Within r2SCAN+rVV10, half-Heusler LuPtSb in F-43m is found to have a density of 12.08 g/cm³, an energy above competing phases of -206 meV/atom and a cohesive energy of 5.80 eV/atom.
Within r2SCAN+rVV10, tetragonal Ba4Sb2O in I4mm is found to have a volume of 36.0 Å³ per atom. In experiments on Ba4Sb2O (I4/mmm), the volume is 33.55 Å³/atom (diffraction).
Within derived from a search for surface states (r2SCAN), orthorhombic Y2Se3 (yttrium sesquiselenide) in Fddd (remark: may differ on a face or cut of like energy) is found to have a share of the crystal's semilocal gap that the face keeps of 91 %.
Within r²SCAN, rhombohedral Y3ScO6 in R-3 is found to have an electronic permittivity by r2SCAN of 3.86.